Computed values

Calculations on K2NiF4-type Sr2CrO4 (share: 40) with HSE06 with 40% exact exchange yield a band gap calculated using HSE06 with 40% Hartree–Fock exchange of 2.85 eV. When Sr2CrO4 (I4/mmm) is measured, the band gap is 0.3 eV (film, in-plane optical conductivity).